With SevenNet-0 (machine-learned potential), we obtain for sodium metabismuthate (NaBiO3) in R3c, #161 (R3c before relaxation) an average volume per atom of 13.9 A^3/atom. As measured, NaBiO3 (R-3) has a volume of 14.31 Å³/atom (diffraction).

Calculations on PbSnC2 in P3m1 with PET-MAD-S 1.6 (machine-learned potential) yield an average volume per atom of 17.3 A^3/atom.